Calculated properties

PET-OMat-S (machine-learned potential) gives AsGaInN (P3m1) an elastic modulus C44 of 26.65 GPa and a highest Gamma-point phonon wavenumber of the calculated cell of 499.1 cm-1.

LDA gives PbSiSnGe (Pm) (1 + 1 superlattice) a calculated Eg of 0.00 eV.

PET-OMat-S (machine-learned potential) predicts that TiVGe2 (Immm) has a formation energy of -0.29 eV/atom.

MACE-MPA-0 (machine-learned potential) gives Cu2OS (P-4m2) a Debye temperature from elastic constants of 225.8 K.

PBE gives AlGaInO6Sc (R3) (1/1 superlattice) a formation energy of -2.42 eV/atom.

LDA predicts that HfNZr (Cmmm) (1/1 superlattice) has a density of states within about 0.4 eV of the Fermi energy of 0.474 states/eV per atom.

PET-OMat-S (machine-learned potential) gives Ge4Ni2PtRu (Pm) a Debye temperature from elastic constants of 298.9 K.

PBEsol predicts that CdMg3S4 (Cm) has a conduction-band effective mass of 0.23 m₀.

rev-vdW-DF2 predicts that a 2D form of Bi2GeTe4 has a CBM depth below vacuum of 4.36 eV.

LDA (VWN) gives a 2D form of InTe (180°-twisted bilayer, Te-on-In stacking) (remark: doubtful: it includes the strain energy of another functional's geometry) a bilayer E_bind per unit area of 0.173 J m-2.

PBE gives CoIrNi2Cu4 (Pc) (2 + 2 superlattice) a formation energy of 0.04 eV/atom.

r²SCAN+rVV10 predicts that a sheet of ZrSSe (two layers, parallel, S over Zr) (remark: doubtful) has a valence band maximum below the vacuum level of 6.27 eV.

PBEsol predicts that Mg3P2 (Pn-3m) has a conduction-band effective mass of 0.31 m₀.

PET-OMat-S (machine-learned potential) predicts that AsBiLi2Mg2 (P4mm) (1/1 superlattice) has a Hill shear modulus of 24.09 GPa, a Hill-averaged Young's modulus of 60.55 GPa and a highest Gamma-point phonon wavenumber of the calculated cell of 367.1 cm-1.

Measurements on CdCl3Cs (6-layer polytype, P63/mmc) find a formation enthalpy of -873 kJ/mol, or -1.81 eV/atom (powder, 298.1 K, solution calorimetry). PET-MAD-S 1.6 (machine-learned potential) predicts that cubic perovskite CdCl3Cs has a formation energy of -1.80 eV/atom.

PBEsol gives GeO4Ti (I-4m2) (1/1 superlattice) a ⟨ε∞⟩ of 5.332, a long-wavelength refractive index n∞ averaged over polarisation directions of 2.309 and a birefringence Δn (ne − no) of 0.015.